DFT results

| Crystal | Symmetry | observed | Functional | Result |
|---|---|---|---|---|
| UB$_4$ | P4/mbm | volume 9.97 Å³/atom (diffraction) | PBE0 | volume 10.1 A^3/atom |
| antifluorite K$_2$S | - | formation enthalpy -91 kcal/mol, or -1.32 eV/atom (298 K) | PBE0 | formation energy from the elements -1.17 eV atom⁻¹ |
| forsterite (Mg2SiO4) | Pnma | a = 10.198, b = 5.983, c = 4.753 Å (neutron powder diffraction, on the paper's own axes) | DFT-HSE06 | unit cell dimension a 10.204 Å; b-axis lattice constant 5.978 Å; c-axis lattice parameter 4.749 Å |
| Co3Sn2S2 | R-3m | ordered moment 0.33 μB (rhombohedral shandite, single crystal, for Co, 10 K, SQUID hysteresis loop) | MS2 | site-resolved spin magnetic moment of Co 0.42 μ_B |